PET-OMAD-S (machine-learned potential) predicts that aluminum nitride (+3% biaxial strain in the (0001) plane) has a volume of 10.9 Å³ per atom. As measured, unstrained AlN (P63mc) has a volume of 10.43 Å³/atom (diffraction).
DFT-r2SCAN predicts that WNbMo2 in Fm-3m (remark: doubtful) has a density of states within about 0.2 eV of the Fermi level of 0.443 states/eV per atom and a mean Fermi velocity of 7.279 10⁵ m/s.